First-principles data

## trigonal GaAl5N6 (10-10) (P31m, #157), 9.4 Å film
SevenNet-l3i5 (machine-learned potential) results
γ_surf: 2.22 J/m2

## Ga2AlAs3 (Cm), Bi substituting for As (next to 1 Al and 3 Ga), under -1% of biaxial strain in the (001) plane, 1 in 15
PBE0 results
calculated largest spacing between adjacent energy levels near the Fermi level: 2.507 eV
calculated energy separation between the highest filled and lowest empty states: 2.507 eV

## trigonal Al2InSb3 (11-20) (P3m1, #156), 9.0 Å film
SCAN results
ionization energy: 4.96 eV

## VO2(R), (001) face, 7.1 Å film
RPBE results
remark: doubtful: it includes the strain energy of another functional's geometry
γ_surf: 1.00 J/m2

## rhombohedral HgCdSTe (11-20) (R3m, #160), 4.4 Å film
SevenNet-0 (machine-learned potential) results
γ_surf: 0.06 J/m2

## In2Te3 (Immm), neutral Te vacancy (site 1 of 4), 30-atom cell, In-rich
r2SCAN results
remark: doubtful: it includes the strain energy of another functional's geometry
formation enthalpy: 0.44 eV

## WMo2 (P-3m1), Nb substituting for W, under +1.2% of biaxial strain in the (0001) plane ({111} on the underlying cubic axes), 16.7% Nb
PBEsol results
DOS within ~0.4 eV of EF: 0.549 states/eV per atom

## hexagonal Pd5Sr (P6/mmm, #191)
PBEsol results
crystallographic density Dx: 9.464 g/cm^3
mean nearest-neighbour distance: 2.745 angstrom
unit cell dimension a: 5.366 angstrom
unit-cell parameter c: 4.360 angstrom
Pd–neighbour distance averaged over the 6 closest atoms: 2.676 angstrom
measured: density 9.266 g/cm³ (Cu5Ca type), a = 5.411, c = 4.416 Å (diffraction)

## tetragonal NiCoSi4 (P4/mmm, #123)
MACE-MPA-0 (machine-learned potential) results
E_f: -0.45 eV/atom

## trigonal ordered Mg0.5Zn0.5Te (11-20) (P3m1, #156), 11.2 Å film
PBE0@PBE results
calculated Eg (direct): 3.463 eV

## ZnTe (F-43m), (110) surface, 6.4 Å film
SCAN results
electron affinity χ: 3.66 eV
measured: ZnTe (F-43m): electron affinity 3.5 eV (300 K)

## orthorhombic BiPO4 (Cmcm, #63)
MS2 results
calculated band gap Eg: 3.97 eV
measured: BiPO4 (phase not stated): optical gap 4.2 eV (Tauc-type extrapolation, hydrothermal powder, UV-Vis diffuse reflectance)